First-principles data

| compound | space group | case | lab value | theory | result |
|---|---|---|---|---|---|
| MnBeGeSiAs4 | I-4 | - | - | PBEsol | atomic volume 20.7 Å3/atom |
| In<sub>5</sub>SnSb<sub>3</sub>Te | P1 | - | - | GAM | computed VBM–CBM gap 0.00 eV |
| HfRh2Zn | Immm | - | - | HSE06 | atomic volume 15.1 Å3/atom |
| L10 FePt | P4/mmm | +2% uniaxial strain parallel to [100] | FePt (P4/mmm): ordered moment = 2.8 μB (for Fe, by neutron diffraction, on a bulk sample) | PBEsol | DOS near E<sub>F</sub> (about ±0.2 eV) 0.666 states/eV per atom; Fermi-surface average of v<sub>F</sub> 4.980 10⁵ m/s; spin polarisation near the Fermi level -38.11 %; maximum spin magnetic moment on a single atom 2.922 μB; energy relative to the unstrained structure 5.772 meV atom⁻¹; σ (uniaxial, tension positive) 6.043 GPa |